Simulation summary

## Y₃Pt (Pnma)
r2SCAN results
V/N: 28.1 Å³/atom

## Hf₂Ta₃Si₄ (Pnma)
r2SCAN results
mass per unit volume: 11.49 g/cm³
energy relative to the most stable decomposition products: 10 meV per atom
cohesive energy E_c: 6.94 eV per atom
DOS at E_F: 0.33 per eV per atom

## K₂SrNi₄Ge₄ (I4/mmm)
r2SCAN results
compression modulus: 15 GPa

## W₂N₃ (P6₃/mmc)
r2SCAN+rVV10 results
net magnetic moment μ: 0.00 μB/atom

## In2W3O12 (Pbcn)
r2SCAN results
V/N: 18.7 Å³/atom
expt.: volume = 18.38 Å³/atom (diffraction)

## ScTaN₂ (P6₃/mmc)
HSE06 results
theoretical band-gap energy: 0.16 eV

## Ni5Pd4 (Immm)
r2SCAN results
enthalpy of formation: 0.02 eV per atom

## Rb₂Hf₆C₃O₆ (P2₁/c)
r2SCAN results
net magnetic moment μ: 0.00 μB/atom

## half-Heusler TiIrSb
r2SCAN+rVV10 results
mass per unit volume: 10.49 g/cm³
energy relative to the most stable decomposition products: -222 meV per atom
cohesive energy E_c: 6.02 eV per atom

## ZnBeSnSiN₄ (Pc)
r2SCAN with spin-orbit coupling results
VB-edge spin splitting Δ_v from r2SCAN: 0.000 meV
r2SCAN k-linear spin-splitting coefficient at the VBM: 0.04 eV Å
proportion of Rashba-type spin texture at the VB edge calculated with r²SCAN: 0.00 %
CBM spin splitting (r2SCAN): 0.000 meV
coefficient of the k-linear term in the conduction-band-edge spin splitting calculated with r2SCAN: 0.01 eV Å

## TcIrAl₃ (I4mm)
revTPSS results
net magnetic moment μ: 0.00 μB/atom

## (100)-oriented Y₂ScS₄ surface (I4/mmm)
r2SCAN results
work function Φ: 3.09 eV

## Ru7Nb3O20 (P2/c)
r2SCAN results
enthalpy of formation: -1.71 eV per atom

## BaPt₆₃ (Fm3̄m)
r2SCAN results
enthalpy of formation: 0.03 eV per atom

## pyrochlore Dy₂Ru₂O₇
r2SCAN results
compression modulus: 213 GPa

## (210)-oriented ZnAl₃ surface (Pm3̄m)
r2SCAN results
surface energy γ: 1.01 J m⁻²

## Ta10Ni2Rh3 (Pnnm)
r2SCAN results
modulus of rigidity (G): 106 GPa
E-modulus: 276 GPa

## TlCrGeSeS₃ (P2₁/m)
r2SCAN results
V/N: 23.1 Å³/atom

## Ba₂AlTaO₆ (P3̄m1)
r2SCAN results
net magnetic moment μ: 0.00 μB/atom

## AgCuGaBS4 (Pc), (110) surface
r2SCAN+rVV10 results
remark: may be polar
surface energy γ: 0.64 J m⁻²

## (112)-oriented Ca₇Ta₁₆TeO₄₈ surface (I4/mmm)
r2SCAN results
remark: perhaps lowered by a distortion
surface energy γ: 1.12 J m⁻²

## (001)-oriented WNiPt surface (Pnma), no spin
r2SCAN results
work function Φ: 5.31 eV

## ordered MgTe₀.₂Se₀.₆S₀.₂ (R3̄m)
r2SCAN results
theoretical smallest valence-to-conduction band separation at the same k-point: 1.81 eV

## (105)-oriented Ta₇WSi₁₆ surface (I4/mmm)
r2SCAN results
surface energy γ: 2.19 J m⁻²

## (201̄)-oriented Ca₇CuMg₁₆F₄₈ surface (C2/m)
r2SCAN results
surface energy γ: 0.56 J m⁻²

## LaYRu₄Si₄ (P4/mmm)
r2SCAN results
mass per unit volume: 7.18 g/cm³
energy relative to the most stable decomposition products: 4 meV per atom
cohesive energy E_c: 6.14 eV per atom
DOS at E_F: 0.44 per eV per atom

## MgCl₂ (P4₂/mnm)
r2SCAN results
net magnetic moment μ: 0.00 μB/atom

## CsTlZrF₈ (C2/c)
derived from HSE06, and from the study of self-trapping (r2SCAN, with the carrier's self-interaction removed), with any spin-orbit correction results
theoretical energy gap, corrected for any spin-orbit coupling, minus the depth of the self-trapped hole (STH) state measured from the VBM: 0.89 eV

## AlTaO4 (C2/m)
r2SCAN results
V/N: 11.8 Å³/atom
expt.: volume = 11.73 Å³/atom (diffraction)

## RhAuIn₂ (P2₁)
r2SCAN results
enthalpy of formation: -0.32 eV per atom

## HfAl8C7 (R-3m), neutral Al vacancy
r2SCAN results
change in net magnetic moment per vacancy: 1.19 Bohr magnetons

## SbO₂(OH) (P1̄)
r2SCAN+D4 results
theoretical band-gap energy: 2.61 eV